Computed values

1. Ti6O in P-31m, -2.4% biaxial strain in the (11-20) plane: GFN1-xTB (tight binding) E_strain 12.15 meV/atom, average in-plane normal stress (+ tensile, − compressive) -6.173 GPa
2. C₂H₅NO₂ in P1, under 4 GPa: r2SCAN+D3(BJ) H − H(P31) 0.870 meV/atom
3. Co3Pt5 in Pmm2: EAM (force field) (remark: without LO-TO splitting) maximum zone-center phonon frequency (no LO-TO splitting) 260 cm⁻¹
4. Hg₈SeTe₇ in Pmm2, -2.4% isotropic strain within the (001) plane: DFT (PBEsol) volume 33.4 Å3/atom
5. Mg₃ZnSe₂Te₂ in R3m: hybrid DFT (HSE06) calculated lowest direct band-gap energy E_dir 2.253 eV
6. CdCr₂GeO₆ in R3: SevenNet-0 (machine-learned potential) lowest q = 0 optical phonon frequency ν_opt (minus sign if imaginary) 89.79 cm⁻¹
7. MoZn in I4/mmm, +2% isotropic strain within the (100) plane: optPBE-vdW density of states N(E) averaged over approximately EF ± 0.2 eV 0.402 states/eV per atom
8. MgTiTe₂ in P6₃/mmc: optB88-vdW (remark: doubtful: the gap is so narrow that the bands may be crossed or inverted) calculated electronic band gap 0.13 eV
9. YMoN₃ in Ama2: BEEF-vdW energy at which optical absorption first reaches 10 per micrometre 1.951 eV, reflectivity at 589 nm 32.58 %, 589 nm refractive index 3.512, optical extinction coefficient at a wavelength of 589 nm 0.692, 193 nm refractive index 2.045, optical extinction coefficient at a wavelength of 193 nm 1.888
10. CdTe in P6₄22: vdW-DF2 volume 35.6 Å3/atom [experimental value: CdTe (F-43m): volume = 34.01 Å³/atom (diffraction)]
11. Ag₂CuAsTe₄ in I4̄: DFT (r2SCAN) formation energy from the elements -0.03 eV per atom
12. C₆H₃Cl₃ in C2/c, under 1 GPa: DFT-LDA electron band mass 3.39 m_0
13. Sn₂CdO₃ in Pmn2₁, lattice fixed to that of Sn₂MgO₃: rev-vdW-DF2 calculated lowest direct band-gap energy E_dir 0.914 eV
14. Cu₂Mn₂TeO₆ in C2/m: DFT (r2SCAN) (remark: not the ground state) ρ 5.005 g/cm³, mean nearest-neighbor separation 1.888 Å, lattice constant a 5.795 Å, lattice parameter b 9.202 Å, c-axis lattice parameter 5.925 Å, β (conventional cell) 104.7 °
15. Hf₃ZrPd₄Ge₄ in Cm, uniaxially strained by +0.5% along [100]: DFT (PBEsol) calculated electronic band gap 0.00 eV
16. Pd₄NiCoSn₂ in Pmmm: DFT-LDA density of states N(E) averaged over approximately EF ± 0.2 eV 0.865 states/eV per atom, spin polarization around the Fermi energy -79.34 %, maximum spin magnetic moment on a single atom 1.123 μ_B